DFT results

Q: What does PBEsol give for WMoMnB2 (space group Cmmm)?
A: The magnetic moment per atom is 0.40 μB per atom.

Q: What does PBEsol give for rhombohedral MnPbO3 (space group R-3c, #167) (2.5 GPa)?
A: The magnetic moment per atom is 0.60 μB per atom.

Q: What does PBEsol give for orthorhombic SmLaRh2Cu2 (space group Imm2, #44)?
A: The magnetic moment per atom is 0.96 μB per atom.

Q: What does LAK give for tetragonal NbTiO4 (space group P4/mmm, #123) (uniaxial strain ε = +1.6% along [001])?
A: The magnetic moment per atom is 0.17 μB per atom.

Q: What does PBEsol give for orthorhombic FeVAs2 (space group Pmn21, #31)?
A: The magnetic moment per atom is 0.60 μB per atom.

Q: What does PBE give for monoclinic LuScMn12P7 (space group Pm, #6)?
A: The magnetic moment per atom is 0.23 μB per atom.

Task: estimate the HSE06 result for tetragonal BaFe2HfO6 (space group P4/mmm, #123).
Answer: magnetic moment per atom 1.00 μB per atom

Q: What does revPBE give for rhombohedral TiZr2Ge (space group R-3m, #166) (remark: not the ground state)?
A: The magnetic moment per atom is 0.00 μB per atom.

Task: estimate the r2SCAN result for monoclinic Li4MnCo3O8 (space group P2/m, #10) (remark: doubtful: the run may have ended in a false, metastable or unconverged electronic or spin state).
Answer: magnetic moment per atom 0.86 μB per atom

Task: estimate the PBE result for Fe6Co (space group C2/m) (-1.5% uniaxial strain along [001]).
Answer: magnetic moment per atom 2.30 μB per atom

Task: estimate the LDA result for tetragonal Ba2CuTeO6 (space group I4/m, #87) (with the lattice vectors of Sr2CuTeO6).
Answer: magnetic moment per atom 0.06 μB per atom

Task: estimate the r2SCAN result for monoclinic V6Ag3O13 (space group C2/m, #12).
Answer: magnetic moment per atom 0.32 μB per atom

Q: What does rev-vdW-DF2 give for FeNiBr4 (space group C2/m)?
A: The magnetic moment per atom is 1.00 μB per atom.

Q: What does PBE give for KRbMn2O3 (space group R-3m) (at 3 GPa)?
A: The magnetic moment per atom is 1.13 μB per atom.

Q: What does r2SCAN give for cubic MnTe (manganese telluride) (space group Fm-3m, #225) (remark: not the ground state)?
A: The magnetic moment per atom is 2.38 μB per atom.

Q: What does PBE+D3(BJ) give for MoVS4 (space group P-6m2) (+0.5% biaxial strain in the (0001) plane)?
A: The magnetic moment per atom is 0.13 μB per atom.

Task: estimate the PBE+U result for LiMn5F12 (space group Cmmm).
Answer: magnetic moment per atom 1.33 μB per atom

Task: estimate the LDA (VWN) result for rhombohedral Mn2OS (space group R-3m, #166) (spins antiparallel between neighbouring (10-11) planes).
Answer: magnetic moment per atom 0.00 μB per atom

Task: estimate the PW91 result for FeNiB2 (space group Amm2) (-1.5% biaxial strain in the (001) plane, other dimensions held).
Answer: magnetic moment per atom 0.23 μB per atom

Q: What does rev-vdW-DF2 give for hexagonal MoVTe4 (space group P-6m2, #187) (+1.5% biaxial strain parallel to (0001))?
A: The magnetic moment per atom is 0.14 μB per atom.

Q: What does r2SCAN give for monoclinic Co2ZnO3 (space group C2/m, #12) (FM)?
A: The magnetic moment per atom is 1.00 μB per atom.

Q: What does PBEsol give for hexagonal RhCo3 (space group P-6m2, #187) (10 GPa)?
A: The magnetic moment per atom is 0.00 μB per atom.

Q: What does r2SCAN+rVV10 give for 1T-vanadium diselenide (space group P-3m1, #164) (with the lattice vectors of PtSe2) (remark: doubtful: it relaxed to a cell whose proportions differ from the given one's by over 8%)?
A: The magnetic moment per atom is 0.40 μB per atom.

Q: What does PBE give for C14 ScFe2 (space group P63/mmc, #194) (-3% biaxial strain parallel to (10-10), zero out-of-plane strain)?
A: The magnetic moment per atom is 0.68 μB per atom.
When unstrained ScFe2 (P63/mmc) is measured, the net moment is 0.967 μB/atom (at 4.2 K, by magnetometry).

Task: estimate the HSE03 result for monoclinic AgCrHfS4 (space group P2/m, #10) (+1.6% axial strain along [100] at fixed cross-section).
Answer: magnetic moment per atom 0.43 μB per atom

Q: What does PBEsol give for tetragonal VNbO4 (space group I-4m2, #119)?
A: The magnetic moment per atom is 0.31 μB per atom.

Task: estimate the PBE+U result for Li2NiMn3O8 (space group R-3m) (remark: not the ground state).
Answer: magnetic moment per atom 0.79 μB per atom
Experiment gives LiNi0.5Mn1.5O4 (alloy, spinel) a saturation moment per atom of 0.469 μB (4.2 K).

Q: What does PBEsol give for trigonal CoCuAl (space group P3m1, #156) (remark: doubtful)?
A: The magnetic moment per atom is 0.28 μB per atom.

Q: What does PBEsol give for AgFeNiAl (space group F-43m) (on the lattice of RuFeNiAl)?
A: The magnetic moment per atom is 0.75 μB per atom.

Task: estimate the HSEsol result for an atomically thin sheet of SbVSe4 (uniaxial strain εyy = +1.6%, y in-plane and ⊥ shortest lattice vector).
Answer: magnetic moment per atom 0.26 μB per atom

Q: What does rev-vdW-DF2 give for tetragonal Mn4SeTe3 (space group P4mm, #99) (-0.5% biaxial strain parallel to (001))?
A: The magnetic moment per atom is 0.00 μB per atom.

Q: What does PBE give for orthorhombic CrTaS4 (space group Cmmm, #65) (uniaxial strain ε = +1.5% along [010])?
A: The magnetic moment per atom is 0.45 μB per atom.